DFT results

1. TaNbCN (P3m1): GGA-PBEsol formation energy -0.84 eV/atom
2. La₂ZrTiO₇ (Cmc2₁, no. 36), -1% [100] uniaxial strain: GGA-PBEsol energy relative to the unstrained cell 0.741 meV/atom, uniaxial stress, positive in tension -1.566 GPa
3. rocksalt hafnium mononitride, -3% [001] uniaxial strain: RPBE (remark: without LO-TO splitting) highest zone-center phonon 546 cm-1
4. HfCd₂ (P6₃/mmc, no. 194), biaxial ε∥ = +1%, (0001) plane: GGA-PBEsol density of states within about 0.4 eV of the Fermi level 0.954 states/eV per atom, energy relative to the unstrained cell 2.254 meV/atom, mean in-plane stress, positive in tension 1.852 GPa
5. BaAl₂PbO₆ (P4/mmm, no. 123): PW91 formation energy -2.25 eV/atom
6. Cu₂GeO₂ (C2/c, no. 15): GGA-PBEsol electron effective mass 0.47 m_e
7. Li₆CdIn₅ (P3m1, no. 156), biaxial ε∥ = -2.4%, (0001) plane: rSCAN theoretical band gap 0.00 eV
8. δ-tungsten mononitride (P6̄m2, no. 187), -0.5% [11̄00] uniaxial strain: PET-OMat-S (machine-learned potential) lowest optical phonon at the zone centre (negative if imaginary) 326.0 cm⁻¹
9. wurtzite aluminum antimonide (P6₃mc, no. 186): PW91 volume 29.9 Å³/atom [measured: AlSb (F-43m): volume 28.86 Å³/atom (diffraction)]
10. manganese(II) sulfide (P6₃/mmc, no. 194): HSE largest spin moment on one atom 4.296 μB [measured: MnS (α, Fm-3m): ordered moment 5 μB (for Mn, low temperature, neutron diffraction)]
11. K₅CuSe₃ (P6̄2m, no. 189): HSE theoretical smallest direct gap 1.667 eV
12. MnN₂O₆ (Pa3̄, no. 205), +2% [111] uniaxial strain: GGA-PBE largest spin moment on one atom 4.843 μB
13. WO3 (Pm-3m): WC volume 13.9 Å³/atom [measured: WO3 (P21/c): volume 13.24 Å³/atom (diffraction)]
14. LuFe₆Ge₆ (P6/mmm, no. 191): GGA-PBE volume 13.9 Å³/atom
15. 4H-gallium(II) selenide: PBE+D3(BJ) theoretical smallest direct gap 0.833 eV [measured: GaSe (P63mc): band gap 3.0 eV (film, 2 layers, 77 K, scanning tunnelling spectroscopy)]
16. Ga₂AlB₂N₅ (Imm2, no. 44), -3.6% biaxial strain in (001), no Poisson relaxation: HSE06@PBE theoretical smallest direct gap 4.386 eV